hexagonal Cd4As2Se (No. 187) / optB88-vdW / V/N 31.0 A^3/atom
tetragonal NiCu2Zn (No. 123) / PBEsol / V/N 11.5 A^3/atom; vs measured: volume 12.01 Å³/atom (diffraction)
cubic SrZrO3 (Pm-3m) / PBEsol / V/N 14.0 A^3/atom; vs measured: SrZrO3 (Pnma): volume 13.79 Å³/atom (diffraction)
monoclinic CSi2 (No. 12), -1.6% (100) biaxial strain / CHGNet 0.3.0 (machine-learned potential) / V/N 13.0 A^3/atom
hexagonal CaCdGe (No. 189) / MACE-MPA-0 (machine-learned potential) / V/N 23.4 A^3/atom
rhombohedral PbCdTe2 (No. 166), +1.2% [0001] uniaxial strain / LDA / V/N 29.2 A^3/atom
tetragonal Ba2ZrTiO6 (No. 123), -1.6% (110) biaxial strain / SevenNet-0+D3(BJ) (machine-learned potential) / V/N 13.7 A^3/atom
monoclinic CdSnO3 (No. 12), +2% (010) biaxial strain / LDA / V/N 13.8 A^3/atom